Calculated properties

r2SCAN+SOC run on Fr2PdF4 in P4/mmm finished: VB spin splitting = 0.00 meV, valence-band linear Rashba/Dresselhaus spin-splitting coefficient = 0.00 eV Å, conduction band spin-splitting energy = 0.00 meV, spin-splitting coefficient α_CB = 0.00 eV Å
r2SCAN shifted to the HSE06 gap run on Cs3NaZn2F8 in P-3m1 finished: E_onset (direct absorption, α = 1/μm) = 7.38 eV, computed blueshift of the absorption onset from the bandgap = 0.02 eV, E_onset (direct absorption, α = 10/μm) = 8.57 eV, direct-transition absorption coefficient α(589 nm) = 0.00 per μm, limiting efficiency of a 0.5-micrometre-thick solar cell based on the direct absorption spectrum = 0.0 %
r2SCAN run on ZrMnAu6 in C2/m finished: volume scaling exponent of the magnetic moment = 0.18, hydrostatic bulk modulus = 147 GPa
r2SCAN run on NbW6Mo3 in P2_1/m finished: zz component of the Nb electric-field-gradient tensor in its principal axis system = 1.08 ×10²¹ V/m², Nb quadrupolar asymmetry parameter η_Q = 0.25, magnitude of C_Q(Nb) = 8.37 MHz, highest nuclear quadrupole resonance frequency of niobium = 1.39 MHz
r2SCAN run on Ba2Ni3Ge2 in Pmma finished: Drude plasma frequency = 2.36 eV, v_F,rms = 2.87 ×10⁵ m/s, bulk resistivity × electron mean free path = 27.9 ×10⁻¹⁶ Ω m², lowest plasma frequency ω_p = 1.28 eV, largest principal plasma frequency = 3.03 eV, product of bulk resistivity and mean free path (ρ_0λ) along the optimal axis = 17.7 ×10⁻¹⁶ Ω m²
r2SCAN+U shifted to the HSE06 gap run on Mg2NbMoO6 in R3 finished: computed blueshift of the absorption onset from the bandgap = 0.04 eV, E_onset (direct absorption, α = 10/μm) = 2.64 eV, direct-transition absorption coefficient α(589 nm) = 0.00 per μm, limiting efficiency of a 0.5-micrometre-thick solar cell based on the direct absorption spectrum = 10.5 %
r2SCAN run on half-Heusler HfRhBi finished: Hf–Rh nearest-neighbor distance = 2.76 angstrom, Rh–Bi nearest-neighbor distance = 2.76 angstrom
HSE06 run on BaGeSiS4 in P2_1/m finished: computed min. direct gap = 3.41 eV, computed E_g (with SOC) = 3.40 eV
r2SCAN run on TaRhAu2 in I-4m2 finished: wavelength of the dip in reflectivity = 700 nm, R_min at the reflectivity dip = 49 %
r2SCAN run on BaZnSn in P-6m2 finished: average volume per atom = 32 Å^3/atom [measured: BaZnSn (P63/mmc): volume = 31.37 Å³/atom (diffraction)]
r2SCAN run on LaAu3Ga2 in C2/m finished: per-atom electron population of the occupied La(5d) states = 2.1, band center ε_5d − E_F of occupied La states = -2.67 eV, per-atom electron population of the occupied La(4f) states = 0.2, band center ε_4f − E_F of occupied La states = -2.05 eV, per-atom electron population of the occupied Au(5d) states = 9.6, band center ε_5d − E_F of occupied Au states = -4.95 eV
r2SCAN+U shifted to the HSE06 gap run on Ca2ErUO6 in R3 finished: zero-frequency electronic refractive index = 1.93, optical dielectric constant = 3.72, refractive index at 589 nm = 1.96, birefringence in the long-wavelength limit = 0.016, birefringence (λ = 589 nm) = 0.016, V-number = 37